Calculated properties

According to PET-OMAD-S (machine-learned potential), CsPbI2Br in Pmmm (started as P21/m) has a formation energy of -1.2 eV/atom.
According to DFT-PBEsol, CrSeO4 in C2/c (with the lattice vectors of PdSeO4) has a largest spin moment on one atom of 3.526 μB.
According to DFT-PBEsol, KBa2Ta3O9 (potassium barium tantalum oxide) in P-3m1 has a density of states within about 0.4 eV of the Fermi level of 0.188 states/eV per atom.
At the DFT (LDA) level, ordered HgBr0.5I0.5 in I4mm shows a mean electron effective mass of 0.23 m_e.
At the DFT-PBE level, VCo3N (vanadium cobalt nitride) in Pm-3m (+0.5% equibiaxial strain in (001)) shows a density of states within about 0.2 eV of the Fermi level of 1.082 states/eV per atom, a spin polarisation near the Fermi level of 37.77 %, a largest spin moment on one atom of 1.212 μB, an energy relative to the unstrained cell of 0.646 meV/atom and a mean in-plane stress, positive in tension of 2.216 GPa.
At the r²SCAN+D4 level, RbAu5 intermetallic in P6/mmm shows a density of states within about 0.2 eV of the Fermi level of 0.213 states/eV per atom.
At the DFT (r2SCAN) level, In2FeF4 (indium iron fluoride) in I4/mmm shows a volume of 17 Å³/atom.
Experiment gives SrO (Fm-3m) a formation enthalpy of -141.1 kcal/mol (298 K). According to DFT-PBEsol, rocksalt SrO has a formation energy of -2.8 eV/atom.
According to DFT-PBEsol, SrCaHfIrO6 in I-4 has a volume of 12 Å³/atom.
At the DFT-PBE level, cubic SrSnO3 shows a shear modulus (Hill average) of 87.42 GPa, a Young's modulus (Hill average) of 217.5 GPa, an elastic constant C11 of 277.0 GPa, an elastic constant C12 of 73.72 GPa and an elastic constant C44 of 79.03 GPa.
At the DFT (r2SCAN) level, MoSiC2 in P63mc (remark: without LO-TO splitting) shows a highest zone-center phonon frequency of 780 cm-1.
At the DFT-PBEsol level, YGaAlN3 (yttrium gallium aluminum nitride) in Cm shows a theoretical band gap of 2.3 eV.
At the vdW-DF-C09 level, Sr2PbSnO6 (strontium lead tin oxide) in P4/mmm (remark: doubtful: it includes the strain energy of another functional's geometry) shows a formation energy of -2.1 eV/atom.
At the DFT-PBE level, ordered Hf0.5Zr0.5O2 in P-4m2 (under 4 GPa) shows a theoretical band gap of 4.3 eV.
Measurements on Mg0.5Zn0.5O (alloy, P63mc) find a band gap of 4.5 eV (film). At the PBE+D3 level, ordered Mg0.5Zn0.5O in R-3m shows a theoretical band gap of 2.4 eV.
According to DFT-PBE, PbNbAsO6 in P312 has a lowest optical phonon at the zone centre (negative if imaginary) of -50.65 cm⁻¹.